Simulation summary

According to r²SCAN, Al₄Pt (C2/m, #12) has a mean atomic volume of 16.8 Å³/atom.

At the HSE level, CeSiO₄ (cerium(IV) silicate) (I4₁/amd, #141) shows a mean atomic volume of 12.5 Å³/atom. When it is measured, the volume is 12.49 Å³/atom (diffraction).

At the r²SCAN level, CoNi2Ga2Ge (Cmmm) shows a mean atomic volume of 13.7 Å³/atom.

At the r2SCAN+D4 level, Pt₃Te₂ (R3̄m, #166) shows a mean atomic volume of 22.0 Å³/atom.